First-principles data

Task: estimate the r²SCAN result for Hf4ZrRh [P4/mmm] (+1% uniaxial strain along [001], other dimensions held).
Answer: reflectance at 589 nm 49.97 %, refractive index at 589 nm 3.083, extinction coefficient at 589 nm 2.825, refractive index at 193 nm 1.477 and extinction coefficient at 193 nm 2.179

When unstrained Sr3Ti2O7 (I4/mmm) is measured, the band gap is 3.44 eV (powder, 295 K, diffuse reflectance).
Task: estimate the HSE06 result for Ruddlesden–Popper Sr3Ti2O7 [I4/mmm] (-0.75% biaxial strain in the (100) plane).
Answer: calculated band gap 3.4 eV